Simulation summary

Task: estimate the DFT-PBE result for rhombohedral LiBTe₂ (space group R3m, No. 160) (remark: without LO-TO splitting).
Answer: maximum zone-center phonon frequency (no LO-TO splitting) 584 cm-1

Q: What does Stillinger-Weber (force field) give for trigonal HgCdS₂ (space group P3m1, No. 156) (+2% strain applied along the [0001] axis) (remark: without LO-TO splitting)?
A: The maximum zone-center phonon frequency (no LO-TO splitting) is 367 cm-1.

When NbKO3 (R3m) at ambient pressure is measured, the highest zone-centre phonon is 600 cm⁻¹ (A1(TO) frequency).
Task: estimate the DFT (LDA) result for rhombohedral perovskite NbKO₃ (under 6 GPa pressure) (remark: without LO-TO splitting).
Answer: maximum zone-center phonon frequency (no LO-TO splitting) 581 cm-1

Task: estimate the DFT-PBEsol result for trigonal HgCdMgTe₃ (space group P3m1, No. 156) (remark: without LO-TO splitting).
Answer: maximum zone-center phonon frequency (no LO-TO splitting) 253 cm-1

Q: What does MACE-MPA-0 (machine-learned potential) give for orthorhombic FeLi₃N₂ (space group Ibam, No. 72) (remark: without LO-TO splitting)?
A: The maximum zone-center phonon frequency (no LO-TO splitting) is 530 cm-1.

As measured, unstrained GeZrO4 (I41/a) has a highest zone-centre phonon of 802 cm⁻¹ (powder, Raman spectroscopy).
Task: estimate the DFT-PBEsol result for GeZrO4 (space group Cmmm) (+2% uniaxial strain along [010], other dimensions held) (remark: without LO-TO splitting).
Answer: maximum zone-center phonon frequency (no LO-TO splitting) 759 cm-1

Q: What does DFT-PBE give for cubic LaLi₃ (space group Fm3̄m, No. 225) (remark: without LO-TO splitting)?
A: The maximum zone-center phonon frequency (no LO-TO splitting) is 275 cm-1.

Q: What does PET-MAD-S 1.6 (machine-learned potential) give for trigonal AlIn₃NAs₃ (space group P3m1, No. 156) (remark: without LO-TO splitting)?
A: The maximum zone-center phonon frequency (no LO-TO splitting) is 706 cm-1.

Measurements on unstrained MgO (rocksalt, Fm-3m) find a highest zone-centre phonon of 396 cm⁻¹ (single crystal, 300 K, infrared spectroscopic ellipsometry).
Q: What does DFT-r2SCAN give for MgO (space group Fm-3m) (+3% biaxial strain in the (111) plane, other dimensions held) (remark: without LO-TO splitting)?
A: The maximum zone-center phonon frequency (no LO-TO splitting) is 343 cm-1.

When LuH2 (Fm-3m) is measured, the highest zone-centre phonon is 1200 cm⁻¹ (powder, Raman spectroscopy).
Q: What does PET-OMat-S (machine-learned potential) give for fluorite-type LuH2 (space group Fm-3m) (remark: without LO-TO splitting)?
A: The maximum zone-center phonon frequency (no LO-TO splitting) is 1185 cm-1.

Q: What does MACE-MPA-0 (machine-learned potential) give for tetragonal RuHfSr₂O₆ (space group I4/m, No. 87) (remark: without LO-TO splitting)?
A: The maximum zone-center phonon frequency (no LO-TO splitting) is 730 cm-1.

As measured, unstrained CdTe (F-43m) has a highest zone-centre phonon of 141 cm⁻¹ (Raman scattering).
Q: What does AM05 give for zinc-blende CdTe (space group F-43m) (+2.4% uniaxial strain along [001]) (remark: without LO-TO splitting)?
A: The maximum zone-center phonon frequency (no LO-TO splitting) is 138 cm-1.

Task: estimate the optB88-vdW result for tetragonal ZnSnO₂ (space group P4mm, No. 99) (remark: without LO-TO splitting).
Answer: maximum zone-center phonon frequency (no LO-TO splitting) 513 cm-1

Task: estimate the rev-vdW-DF2 result for rhombohedral SnMgO₃ (space group R3m, No. 160) ((0001)-plane biaxial strain: +2%) (remark: without LO-TO splitting).
Answer: maximum zone-center phonon frequency (no LO-TO splitting) 628 cm-1

Task: estimate the PET-OMat-S (machine-learned potential) result for tetragonal PdIr₂ (space group I4/mmm, No. 139) ((001)-plane biaxial strain: +0.8%) (remark: without LO-TO splitting).
Answer: maximum zone-center phonon frequency (no LO-TO splitting) 189 cm-1

Q: What does Stillinger-Weber (force field) give for rhombohedral Hg₄CdS₄Te (space group R3m, No. 160) (remark: without LO-TO splitting)?
A: The maximum zone-center phonon frequency (no LO-TO splitting) is 361 cm-1.

Q: What does PET-OMAD-S (machine-learned potential) give for monoclinic Al₂Ga₂N₃P (space group Pm, No. 6) (remark: without LO-TO splitting)?
A: The maximum zone-center phonon frequency (no LO-TO splitting) is 733 cm-1.

Measurements on unstrained Sb2SeTe2 (rhombohedral tetradymite-type, R-3m) find a highest zone-centre phonon of 168 cm⁻¹ (300 K, polarised micro-Raman).
Q: What does vdW-DF-C09 give for tetradymite-type Sb₂SeTe₂ ((0001)-plane biaxial strain: +1.6%) (remark: without LO-TO splitting)?
A: The maximum zone-center phonon frequency (no LO-TO splitting) is 175 cm-1.

Task: estimate the PET-OMat-S (machine-learned potential) result for tetragonal TlZn₂Mn₃ (space group P4/mmm, No. 123) (remark: without LO-TO splitting).
Answer: maximum zone-center phonon frequency (no LO-TO splitting) 210 cm-1

Task: estimate the rVV10 result for cubic TiNb (space group Pm3̄m, No. 221) (remark: without LO-TO splitting).
Answer: maximum zone-center phonon frequency (no LO-TO splitting) 216 cm-1

Task: estimate the MACE-MPA-0 (machine-learned potential) result for trigonal Pb₃S₂Se (space group P3̄m1, No. 164) (remark: without LO-TO splitting).
Answer: maximum zone-center phonon frequency (no LO-TO splitting) 253 cm-1

Task: estimate the MACE-MPA-0 (machine-learned potential) result for orthorhombic IrTiO₄ (space group Cmmm, No. 65) (+1% strain applied along the [001] axis) (remark: without LO-TO splitting).
Answer: maximum zone-center phonon frequency (no LO-TO splitting) 667 cm-1

Q: What does DFT-r2SCAN give for rock-salt BiY (space group Fm3̄m, No. 225) (remark: without LO-TO splitting)?
A: The maximum zone-center phonon frequency (no LO-TO splitting) is 138 cm-1.

Q: What does PET-OMat-S (machine-learned potential) give for trigonal GaInCu₂O₄ (space group P3̄m1, No. 164) ((101̄0)-plane biaxial strain: +2.4%, cell clamped out of plane) (remark: without LO-TO splitting)?
A: The maximum zone-center phonon frequency (no LO-TO splitting) is 624 cm-1.